How well do first-principles methods describe hcp Tm (P63/mmc)?

Poisson's ratio. Calculations give 0.222 with RPBE, 0.22 with AM05, 0.23 with rev-vdW-DF2, 0.236 with rVV10, 0.236 with DFT-LDA, 0.217 with MS2, 0.224 with GGA-PBE, 0.226 with vdW-DF-cx, 0.208 with r²SCAN, 0.208 with r2SCAN+D4, 0.219 with revTPSS, 0.223 with GGA-PBEsol, 0.235 with optB88-vdW and 0.213 with revPBE+D3. In the lab it is 0.213 (polycrystal, 295 K) and 0.217 (hcp).